Computed values

[r2SCAN meta-GGA] Fe2Pt3Co [P4/mmm]: magnetic moment = 1.6 μ_B/atom
[r2SCAN meta-GGA] Mn2SSe2, two-dimensional structure, parallel bilayer, Se-on-Se stacking: magnetic moment = 1.6 μ_B/atom
[DFT (PBEsol)] orthorhombic NiCo4 [#71]: magnetic moment = 1.4 μ_B/atom
[optB88-vdW] hexagonal PtMnFe2 [#187]: magnetic moment = 2.3 μ_B/atom
[HSE06 hybrid DFT] orthorhombic MnCaO2 [#59], (4+4) SL (remark: not the ground state): magnetic moment = 1.2 μ_B/atom
[HSE06 hybrid DFT] monoclinic RuMnAs4 [#10]: magnetic moment = 0.4 μ_B/atom
[DFT (PBEsol)] hexagonal FeGe [P6/mmm]: magnetic moment = 0.6 μ_B/atom [lab value: FeGe (cubic B20, P213): saturation moment per atom 0.5 μB]
[MVS] Tb2CuInC [P4/mmm]: magnetic moment = 2.5 μ_B/atom